N4 Nb1 Zr3 [I4/mmm] was studied in hybrid DFT (HSE06), where its formation energy equals -1.6 eV/atom. Within DFT (LDA), ScPdCoIn [F-43m] is found to have a magnetic moment of 0.0 μB/atom. Within PET-OMat-S (machine-learned potential), Ca2 Cd1 Te6 Zn3 [P3m1] is found to have a formation energy of -0.7 eV/atom. Within hybrid DFT (HSE06), Ca1 Cu1 F1 Te1 [P4/nmm] (under biaxial strain of -1.5% in the (001) plane) is found to have a lattice constant a of 4.023 Å, a lattice constant c of 9.322 Å, a density of 5.507 g/cm³, a mean distance to the nearest neighbour of 2.518 Å, a shortest distance from Te to its first shell of neighbours of 2.659 Å and a longest distance from Te to its first shell of neighbours of 2.659 Å. Within revPBE0, Ca1 Mg2 Sb2 [P-3m1] (+1% axial strain in the [11-20] direction) is found to have a theoretical band gap of 1.9 eV. Cd3 Pd2 [P-3m1] was studied in SG4, where its volume equals 19 Å³/atom. Experimentally, unstrained YTaO4 (C2/c) has a highest zone-centre phonon of 825 cm⁻¹ (powder, Raman at room temperature). Within DFT (r2SCAN), M-type yttrium orthotantalate (+3% strain along [100], no Poisson relaxation) (remark: without LO-TO splitting) is found to have a highest zone-center phonon of 805 cm-1. Within PET-OMat-S (machine-learned potential), Nb2 Ni1 V3 [R-3m] is found to have an elastic constant C44 of 55.84 GPa, a Poisson's ratio (Hill average) of 0.357, a longitudinal speed of sound in a polycrystal of 5.673 km/s, a transverse speed of sound in a polycrystal of 2.677 km/s and an elastic Debye temperature of 365.8 K. Within hybrid DFT (HSE06), Al1 Cu1 Fe1 Mo1 [P4mm] is found to have a density of states within about 0.2 eV of the Fermi level of 0.369 states/eV per atom and a mean Fermi velocity of 4.933 10⁵ m/s. Cs2MoBr5 [P4/mmm] was studied in SCAN (remark: not the ground state), where its magnetic moment equals 0.4 μB/atom. Within hybrid DFT (HSE06), Mo1 P3 Ta1 W1 [R3] is found to have a density of states within about 0.2 eV of the Fermi level of 0.406 states/eV per atom. Within DFT (r2SCAN), Al1 Bi4 In3 [P-4m2] is found to have a theoretical band gap of 0.0 eV.